Simulation summary

Task: estimate the PBEsol result for Y3As2Bi [P-3m1] (ordered P3m1 structure with 33% unlike-atom pairs).
Answer: volume 25.8 Å³ per atom

Q: What does PBEsol give for MgAg4As2 [R-3m]?
A: The volume is 17.7 Å³ per atom.

Task: estimate the LDA result for Ag3Cr [I4/mmm].
Answer: volume 15.6 Å³ per atom

Task: estimate the r²SCAN result for cesium lead tribromide [P4/mbm] (-1% [100] uniaxial strain).
Answer: volume 40.6 Å³ per atom
In the lab, unstrained CsPbBr3 (Pnma) shows a volume of 39.83 Å³/atom (diffraction).

Q: What does PBEsol give for MgGa [C2/m] (+0.8% uniaxial strain along [001])?
A: The volume is 19.0 Å³ per atom.
Measurements on unstrained MgGa (I41/a) find a volume of 19.16 Å³/atom (diffraction).

Task: estimate the PBEsol result for Al4Co5Ta [P4/mmm].
Answer: volume 11.7 Å³ per atom

Q: What does HSE06 give for SnMg2Ge2O8 [C2/m]?
A: The volume is 10.9 Å³ per atom.

Task: estimate the MACE-MPA-0 (machine-learned potential) result for ScTaAu8 [P4/m].
Answer: volume 17.8 Å³ per atom

Task: estimate the PBEsol result for Ni2CoMn [Pmmm] ((001)-plane biaxial strain: +0.75%).
Answer: volume 10.8 Å³ per atom

Q: What does PET-OMat-S (machine-learned potential) give for Al5AgNi [R3m]?
A: The volume is 15.6 Å³ per atom.

Task: estimate the HSE06+D3 result for C9H3Cl2NO2S [C2/c] (pressure: 4.5 GPa).
Answer: volume 10.9 Å³ per atom
As measured, C9H3Cl2NO2S (C2/c) at ambient pressure has a volume of 13.11 Å³/atom (120 K, diffraction).

Q: What does MACE-MPA-0 (machine-learned potential) give for AlCuTa [Imma]?
A: The volume is 14.4 Å³ per atom.

Task: estimate the PBEsol result for WSrBa2S6 [C2/m].
Answer: volume 25.8 Å³ per atom

Q: What does PET-MAD-S 1.6 (machine-learned potential) give for GaIn7P5Sb3 [R3m]?
A: The volume is 28.2 Å³ per atom.

Q: What does GFN1-xTB (tight binding) give for Co3Si [P6_3/mmc] (+1% [0001] uniaxial strain)?
A: The volume is 10.5 Å³ per atom.

Q: What does HSE06 give for Pt2B [P4/mmm]?
A: The volume is 12.8 Å³ per atom.

Q: What does PBEsol give for Ni2Pt3Co2 [I4mm] (+2.4% [110] uniaxial strain)?
A: The volume is 12.7 Å³ per atom.

Task: estimate the r²SCAN result for SrZrSb2 [R-3m].
Answer: volume 30.5 Å³ per atom

Task: estimate the SevenNet-0 (machine-learned potential) result for AuInSb [F-43m].
Answer: volume 26.0 Å³ per atom

Q: What does rev-vdW-DF2 give for MnRbSb [P4/nmm]?
A: The volume is 30.1 Å³ per atom.
In experiments on it, the volume is 31.60 Å³/atom (diffraction).

Task: estimate the r²SCAN result for ZnIn4S3 [P2/c].
Answer: volume 22.3 Å³ per atom

Task: estimate the r²SCAN result for La2Mg2Sb2P [I4/mmm].
Answer: volume 28.0 Å³ per atom

Q: What does PBEsol give for AlInCu2Co2Ti2 [P-4m2]?
A: The volume is 13.3 Å³ per atom.

Task: estimate the PBEsol result for PdCu2Zn2 [R-3m].
Answer: volume 12.8 Å³ per atom